- HfZrCN (space group P4/mmm): DFT (r2SCAN) volume 12.3 Å³ per atom
- ordered HgSe₀.₅Te₀.₅ (space group R3m): DFT (r2SCAN) volume 32.6 Å³ per atom
- 3R-WS2 (space group R3m): GFN1-xTB (tight binding) volume 16.9 Å³ per atom; vs experiment: volume 17.74 Å³/atom (diffraction)
- KSrNbTaO₆ (space group F-43m): revTPSS (remark: doubtful: it includes the strain energy of another functional's geometry) formation energy per atom -2.77 eV atom⁻¹
- tetragonal BaTiO₃ (space group P4mm), +1% uniaxial strain along [001], other dimensions held: GW (G₀W₀@PBEsol) theoretical minimum direct band gap 3.880 eV; vs experiment: unstrained BaTiO3 (tetragonal, P4mm): smallest direct gap 3.05 eV (single crystal, 298 K, from k^2 extrapolation, optical absorption edge)
- Ba₂TiPbO₆ (space group P4/mmm): BLYP volume 15.7 Å³ per atom
- Sr2HfZrO6 (space group I4/m): HSE06@PBE theoretical minimum direct band gap 5.704 eV
- ordered SrHf₀.₅Ti₀.₅O₃ (space group Pmm2): DFT (r2SCAN) volume 13.0 Å³ per atom
- Hf2VNi (space group P4/mmm): DFT (PBEsol) density of states N(E) averaged over approximately E_F ± 0.2 eV 1.139 states/eV per atom, mean Fermi velocity ⟨v_F⟩ 3.126 10⁵ m/s, spin polarization near the Fermi level -1.74 %, largest local magnetic moment (spin contribution) 0.189 Bohr magnetons
- ordered In₀.₅Ga₀.₅As (space group Pmmn): DFT (PBE) (remark: doubtful: it includes the strain energy of another functional's geometry) formation energy per atom 0.02 eV atom⁻¹
- CsCl-type SiRu (space group Pm-3m), -1.6% biaxial strain in the (001) plane: DFT (PBEsol) density 8.910 g/cm^3, mean nearest-neighbor separation 2.501 Å, distance from ruthenium to the closest atom in its first coordination shell 2.501 Å, maximum first-shell Ru–neighbour separation r_max 2.501 Å, (001) out-of-plane strain 0.971 %; vs experiment: unstrained SiRu (β, B2, Pm-3m): density 8.5 g/cm³
- rutile SnO2 (space group P42/mnm), +1.6% biaxial strain in the (001) plane, other dimensions held: PBE+D3(BJ) hole conductivity effective mass (directional harmonic mean) 1.488 m₀, energy difference ΔE with respect to the unstrained lattice 6.428 meV per atom, mean in-plane stress σ_∥ (positive = tensile) 5.380 GPa
- TaMoC2 (space group P4/mmm): DFT (r2SCAN) volume 10.8 Å³ per atom
- MnAu₃B₂C₂ (space group P-6m2), on the lattice of MnRh3B2C2: DFT (PBEsol) theoretical band gap 0.00 eV
- ordered Hf₀.₅Zr₀.₅GeO₄ (space group I-4): DFT (PBE) (remark: without LO-TO splitting) maximum zone-center phonon frequency (no LO-TO splitting) 745 1/cm
- ordered InP₀.₆As₀.₄ (space group I-4m2): PET-OMAD-S+D3(BJ) (machine-learned potential) (remark: without LO-TO splitting) maximum zone-center phonon frequency (no LO-TO splitting) 328 1/cm
- LiMnF₃ (space group R-3), -1.5% biaxial strain in the (11-20) plane: DFT (PBEsol) largest local magnetic moment (spin contribution) 4.069 Bohr magnetons, energy difference ΔE with respect to the unstrained lattice 1.450 meV per atom, mean in-plane stress σ_∥ (positive = tensile) -1.367 GPa
- Hf₅C₂N₃ (space group C2/m): DFT (PBE) density of states N(E) averaged over approximately E_F ± 0.2 eV 0.227 states/eV per atom
- SnCuS₂ (space group P4mm), at 2 GPa: rVV10 density of states N(E) averaged over approximately E_F ± 0.4 eV 0.400 states/eV per atom
- GeSi2 (space group Imm2): DFT (PBEsol) (remark: doubtful: it includes the strain energy of another functional's geometry) formation energy per atom 0.01 eV atom⁻¹
- rocksalt TiN, +1.5% biaxial strain in the (001) plane, other dimensions held: PBE+D3(BJ)-ATM lowest optical phonon frequency at Γ (imaginary shown as negative) 483.4 1/cm
- LiNbO₂ (space group P6₃/mmc), +1% biaxial strain in the (0001) plane, other dimensions held: WC (remark: without LO-TO splitting) maximum zone-center phonon frequency (no LO-TO splitting) 686 1/cm
- LiGaO₂ (space group P4/mmm): HSE06@PBE theoretical band gap 3.26 eV; vs experiment: LiGaO2 (Pna21): band gap 5.6 eV (powder, optical band gap)
- BaSnO₂ (space group Cmc2₁): DFT (PBE) hole conductivity effective mass (directional harmonic mean) 0.568 m₀
- Ti2GeSi3 (space group C2): DFT (PBEsol) lattice parameter a 4.816 Å, lattice parameter b 8.270 Å, lattice parameter c 4.914 Å, density 4.918 g/cm^3, mean nearest-neighbor separation 2.547 Å, conventional unit-cell parameter β 119.3 °
- MgIn₂SnO₆ (space group P-6m2): DFT (PBE) volume 13.1 Å³ per atom
- delta-TiH₂, -2.4% uniaxial strain along [111]: SCAN volume 7.1 Å³ per atom; vs experiment: unstrained TiH2 (Fm-3m): volume 7.42 Å³/atom (diffraction)
- TaSbS₅ (space group I4mm): SevenNet-l3i5 (machine-learned potential) (remark: without LO-TO splitting) maximum zone-center phonon frequency (no LO-TO splitting) 499 1/cm
- vacancy-ordered double perovskite Cs2SnCl6 (space group Fm-3m): DFT (LDA) Poisson's ratio (Hill) 0.282, v_L (polycrystal) 2.971 km s⁻¹, transverse sound velocity v_t of the polycrystalline aggregate 1.637 km s⁻¹, elastic Debye temperature θ_D 179.8 K
- Sr₅Cr₅Si₆ (space group Cm): DFT (PBEsol) density of states N(E) averaged over approximately E_F ± 0.4 eV 0.603 states/eV per atom, spin polarization near the Fermi level 4.01 %, largest local magnetic moment (spin contribution) 2.477 Bohr magnetons
- WTa3O8 (space group Cmmm): DFT (r2SCAN) density of states N(E) averaged over approximately E_F ± 0.4 eV 0.413 states/eV per atom
- Bi₂SbAsSe₃Te₃, freestanding sheet, -1% biaxial strain in its plane: DFT (PBE) (remark: doubtful) electron affinity 4.56 eV